Q: What does GGA-PBEsol give for CoSe (P63/mmc)?
A: The average volume per atom is 13.9 Å^3/atom.
Experiment gives it a volume of 15.12 Å³/atom (diffraction).